Computed values

Cd2SSe (P3m1)
functional: PBEsol+D3(BJ)
calculated bandgap energy: 0.56 eV

layered perovskite Cs₃Sb₂Br₉
functional: hybrid DFT (HSE06)
calculated bandgap energy: 2.59 eV
observed: optical gap = 2.3 eV (powder)

Ta₃Nb₂VAsP₅ (Cm, no. 8)
functional: DFT-PBEsol
calculated bandgap energy: 0.00 eV

Pd₃Pt₂NiSi₂Ge (Pm, no. 6)
functional: DFT-PBEsol
calculated bandgap energy: 0.00 eV